Simulation summary

formula & symmetry & system & method & remark & result & lab value \\
\hline
MnPd$_{4}$ & Cmmm & - & r2SCAN, Reuss's bound at 300 K & - & bulk modulus (Reuss bound) at 300 K calculated with r²SCAN 156.4 GPa & - \\
BaO$_{11}$P$_{2}$Ta$_{2}$ & R-3c & temperature: 300, mass of: Ta, mass: 92.9 & Boltzmann equation in r2SCAN, with Ta's mass set to 92.9 & - & Tr(κ$_{ph}$)/3 at T = 300 K from the phonon Boltzmann equation at the r2SCAN level, with one atomic species assigned a different mass 1.77 W m-1 K-1; maximum directional κ$_{L}$ at 300 K from the r2SCAN phonon Boltzmann transport equation with one element's mass modified 2.00 W m-1 K-1; lattice thermal conductivity along the least conductive direction at 300 K (BTE, r2SCAN, one element's atomic mass modified) 1.31 W m-1 K-1; ratio of κ$_{ph}$ along the most conductive direction to that along the least conductive at 300 K with one element assigned a different mass (Boltzmann transport, r²SCAN meta-GGA) 1.53; isotopically pure average lattice thermal conductivity at 300 K (r2SCAN, BTE, one element's mass changed) 1.78 W m-1 K-1; mean phonon Γ/ω at 300 K (r2SCAN BTE, atomic mass of one species altered) 3.01 % & - \\
Cu$_{3}$Mo$_{2}$O$_{9}$ & Pnma & - & r2SCAN+U with independent particles and r2SCAN+U's gap, where absorption reaches 1 per μm & by direct transitions alone, 0.10 eV above the indirect gap & photon energy at which the absorption coefficient reaches 1 μm⁻¹ 2.21 eV & - \\
α-KNO$_{3}$ & Pnma & - & AMSET without the carriers' screening of phonons (r2SCAN's bands fitted to HSE06's, with spin-orbit coupling) & - & AMSET-calculated hole mobility μ$_{h}$ at 600 K 0.0 cm²/(V s); maximum p-type power factor at 600 K from AMSET 0.5 μW/(cm K²); thermoelectric power from AMSET for 10¹⁹ holes/cm³ at 600 K 617 uV/K; ZT_max (p-type, T = 600 K, κ$_{ph}$ assumed) 0.03; μ$_{h}$ (AMSET, 600 K, second-best axis) 0.0 cm²/(V s); hole POP scattering rate at 600 K (undoped crystal) 2650.9 per ps & - \\
Sr3Zr2O7 & Cmcm & (001) surface & r2SCAN & - & surface energy γ 1.18 J/m2 & - \\
GaN$_{2}$Ti$_{4}$ & Cmcm & double counting: following, bands: r2scan, kelvin: 600, wavelength: 5000 & r2SCAN+DMFT at 600 K with no U on the anions & - & band gap in the paramagnetic state (DMFT optics) 0.0 eV; DMFT-calculated reflectivity R at λ = 5000 nm 84 %; DMFT absorption coefficient at 5000 nm 27.4 per μm; ∫σ$_{DMFT}$(ω)dω/∫σ$_{band}$(ω)dω for ħω below 0.5 eV 97 %; solar absorptance α$_{s}$ of a planar surface (DMFT) 45.3 %; DMFT luminous transmittance of a 10 nm thick metallic film 29 % & - \\
B4C & Cm & - & r2SCAN, harmonic & - & lowest zone-center optical phonon frequency from r2SCAN (imaginary modes shown as negative) 390 cm⁻¹; frequency of the top phonon branch at Γ at the r2SCAN level, ignoring LO-TO splitting 1620 cm⁻¹; lowest r2SCAN phonon frequency at zone-boundary points q = G/2 (negative if imaginary) 260 cm⁻¹; frequency of the most unstable phonon mode from r2SCAN (negative, or 0 if all modes are stable) 0 cm⁻¹; highest r2SCAN phonon frequency 1651 cm⁻¹; average phonon frequency (r2SCAN) 751 cm⁻¹ & B4C (alloy, R-3m): highest zone-centre phonon 1590 cm⁻¹ (infrared spectroscopy) \\
ErNO$_{4}$ & Aem2 & - & r2SCAN & - & modulus of elasticity in shear 21 GPa; Young's modulus (Y) 51 GPa & - \\
Cu$_{2}$S$_{4}$SnTl$_{2}$ & Ibam & - & HSE06 & - & theoretical minimum vertical gap between the valence and conduction bands 1.75 eV; theoretical density 6.16 g/cm³; formation energy with respect to competing phases 17 meV per atom & - \\
As$_{3}$NaNi$_{4}$ & P4/mmm & - & r2SCAN & - & theoretical density 6.74 g/cm³; formation energy with respect to competing phases 40 meV per atom; E$_{coh}$ 3.86 eV atom⁻¹; DOS(E$_{F}$) 0.59 per eV per atom & - \\
AlInTe$_{4}$Zn & I-4 & - & r2SCAN & - & bulk modulus 31 GPa & - \\
B$_{3}$NiW$_{3}$ & Cmcm & - & r2SCAN & - & formation enthalpy -0.44 eV atom⁻¹ & - \\